{"compound": "monoclinic Mg2Hg3STe4", "space_group": "Cm", "method": "GGA-PBE", "formation energy [eV/atom]": -0.47}
{"compound": "monoclinic Pd2Se3S", "space_group": "Pc", "method": "GGA-PBE", "remark": "doubtful", "electronic DOS in a window of about ±0.4 eV centered on the Fermi energy [states/eV per atom]": 0.262}
{"compound": "monoclinic W3MoGeSi7", "space_group": "Cm", "system": "(001) plane strained biaxially by +1.2%", "method": "r²SCAN", "electronic DOS in a window of about ±0.4 eV centered on the Fermi energy [states/eV per atom]": 0.118, "energy difference ΔE with respect to the unstrained lattice [meV/atom]": 6.316, "mean biaxial stress (tension positive) [GPa]": 6.151}
{"compound": "Pb3ZrHfSnO9", "space_group": "Pm", "system": "+1% uniaxial strain along [100], other dimensions held", "method": "revPBE", "orientationally averaged effective hole mass (harmonic average) [m₀]": 0.809}
{"compound": "CuPt-ordered Ga2SbAs", "space_group": "R3m", "method": "GGA-PBEsol", "atomic volume [Å^3/atom]": 25.6}
{"compound": "SiGe2N4", "space_group": "P21/m", "method": "DFT-LDA", "atomic volume [Å^3/atom]": 11.6}
{"compound": "tetragonal Ba3HfTi2O9", "space_group": "P4/mmm", "system": "at 15 GPa", "method": "r²SCAN", "remark": "doubtful", "orientationally averaged effective hole mass (harmonic average) [m₀]": 1.197}
{"compound": "Li4AuNiO5", "space_group": "Cmcm", "method": "r²SCAN", "net magnetic moment μ [μB per atom]": 0.00}
{"compound": "trigonal MnSnN2", "space_group": "P3m1", "system": "(0001) plane strained biaxially by +1.5%", "method": "DFT-LDA", "net magnetic moment μ [μB per atom]": 0.59}
{"compound": "hexagonal CrMo3N4", "space_group": "P6_3mc", "system": "at 5 GPa", "method": "GGA-PBEsol", "electronic DOS in a window of about ±0.4 eV centered on the Fermi energy [states/eV per atom]": 0.464}
{"compound": "MnCr2O4", "space_group": "I41md", "method": "rigid-ion Morse (force field)", "remark": "doubtful; without LO-TO splitting", "highest-frequency Γ mode without LO–TO splitting [cm-1]": 827}
{"compound": "trigonal CuAgB2H8", "space_group": "P3m1", "method": "GW (G0W0@PBE)", "calculated band gap Eg [eV]": 3.75}
{"compound": "monoclinic Mg3Zn2Cd3Te8", "space_group": "Pm", "method": "PET-OMat-S (machine-learned potential)", "modulus of rigidity (Hill average) [GPa]": 13.98, "polycrystalline Young's modulus (Hill) [GPa]": 37.09, "isotropic Poisson ratio (VRH)": 0.326, "longitudinal acoustic velocity (polycrystalline average) [km/s]": 3.368, "transverse elastic wave velocity in the polycrystal [km/s]": 1.710, "elastic-constant Debye temperature TD [K]": 176.3}
{"compound": "PbSc2ZrO6", "space_group": "P4/mmm", "method": "GGA-PBEsol", "average electron effective mass [m₀]": 0.42}
{"compound": "BaCdSbF", "space_group": "P4/nmm", "method": "PBE+rVV10L", "remark": "doubtful: the gap is so narrow that the bands may be inverted", "orientationally averaged effective hole mass (harmonic average) [m₀]": 0.310}
{"compound": "orthorhombic CdZn2O3", "space_group": "Cmc2_1", "system": "(001) plane strained biaxially by +2%", "method": "GGA-PBE", "energy difference ΔE with respect to the unstrained lattice [meV/atom]": 5.299, "mean biaxial stress (tension positive) [GPa]": 3.168}
{"compound": "cubic PdNi2Sn", "space_group": "Fm-3m", "method": "RPBE", "formation energy [eV/atom]": -0.21}
{"compound": "orthorhombic Mg3ZnS4", "space_group": "Cmmm", "system": "at 6 GPa", "method": "HSE", "calculated band gap Eg [eV]": 2.45}
{"compound": "MoSeTe", "space_group": "P3m1", "method": "PBE+D3(BJ)", "formation energy [eV/atom]": -0.46}
{"compound": "C14 NbCo2", "space_group": "P6_3/mmc", "method": "GGA-PBEsol", "electronic DOS in a window of about ±0.4 eV centered on the Fermi energy [states/eV per atom]": 1.477, "degree of spin polarisation around EF [%]": -6.03, "largest atomic spin magnetic moment [Bohr magnetons]": 0.577}
{"compound": "SrHfTe6", "system": "free-standing 2D crystal", "method": "GGA-PBEsol", "lattice parameter along the a axis [Å]": 4.285, "average nearest-neighbor distance ⟨dNN⟩ [Å]": 3.049, "height difference Δz between the highest and lowest atoms [Å]": 9.133}
{"compound": "beta-tin silicon", "space_group": "I4_1/amd", "method": "GGA-PBEsol", "atomic volume [Å^3/atom]": 15.0, "lab value": "Si (Fd-3m): volume 20.02 Å³/atom (diffraction)"}
{"compound": "orthorhombic ZrTiSi2", "space_group": "Pmc2_1", "system": "under uniaxial strain of +2% in the [100] direction", "method": "GGA-PBEsol", "calculated band gap Eg [eV]": 0.00}
{"compound": "Ca3Ga", "space_group": "Fm-3m", "system": "at 2 GPa", "method": "DFT-LDA", "atomic volume [Å^3/atom]": 26.5}
{"compound": "trigonal CrTi4NbN6", "space_group": "P-3m1", "system": "under uniaxial strain of +1% in the [0001] direction", "method": "GGA-PBEsol", "calculated band gap Eg [eV]": 0.00}
{"compound": "rhombohedral InBNAs", "space_group": "R3m", "method": "DFT-LDA", "formation energy [eV/atom]": -0.23}
{"compound": "hexagonal SbVS4", "space_group": "P6_3/mmc", "system": "(0001)-layered antiferromagnetic order", "method": "vdW-DF-cx", "net magnetic moment μ [μB per atom]": 0.00}
{"compound": "trigonal HfTaAlC", "space_group": "P-3m1", "system": "uniaxial strain ∥ [0001]: +2.4%, transverse dimensions constant", "method": "PET-MAD-S 1.6 (machine-learned potential)", "energy difference ΔE with respect to the unstrained lattice [meV/atom]": 6.239, "uniaxial stress (tension positive) [GPa]": 4.892}
{"compound": "trigonal GeSSe", "space_group": "P3m1", "system": "(0001) plane strained biaxially by -2.4%", "method": "PBE+D3(BJ)", "remark": "without LO-TO splitting", "highest-frequency Γ mode without LO–TO splitting [cm-1]": 367}
{"compound": "rhombohedral Al3Ga2N5", "space_group": "R-3m", "method": "GGA-PBE", "ρ [g cm⁻³]": 5.387, "average nearest-neighbor distance ⟨dNN⟩ [Å]": 2.067, "lattice parameter along the a axis [Å]": 2.935, "cell length c [Å]": 36.01, "average distance from the Al site to its 6 nearest neighbors [Å]": 2.055}
{"compound": "cubic K2TaNbO6", "space_group": "Fm-3m", "method": "GW (G0W0@PBEsol)", "calculated band gap Eg [eV]": 2.74, "lab value": "KTa0.5Nb0.5O3 (alloy): band gap 3.6 eV"}
{"compound": "tetragonal Cd5SeTe4", "space_group": "I4/mmm", "method": "r²SCAN", "electronic DOS in a window of about ±0.2 eV centered on the Fermi energy [states/eV per atom]": 0.363}